Computed values

Crystal & Symmetry & System & Method & Remark & Result & expt. \\
\hline
orthorhombic ZnBeS2 & Pmn2_1 & - & PET-OMat-S (machine-learned potential) & - & shear modulus (Hill average) 46.02 GPa; Young's modulus (Hill average) 115.5 GPa; Poisson's ratio (Hill average) 0.255; longitudinal speed of sound in a polycrystal 6.457 km/s; transverse speed of sound in a polycrystal 3.704 km/s; elastic Debye temperature 475.1 K & - \\
Heusler InAu2Y & - & - & r2SCAN+SOC & - & volume 21 Å³ per atom & volume 20.47 Å³/atom (diffraction) \\
cubic Ga3U & Pm-3m & Cd on the Ga site, 1 in 24 & HSE12s & doubtful: the result may have an error that comes from the set-up or the analysis & largest spin moment on one atom 2.352 μB & - \\
TlTm & - & (110) thin film, about 11 Å thick, with Hg for the outermost Tl & GGA-PBEsol & - & density of states within about 0.2 eV of the Fermi level 4.842 states/eV per atom; spin polarisation near the Fermi level -90.61 %; largest spin moment on one atom 1.243 μB & - \\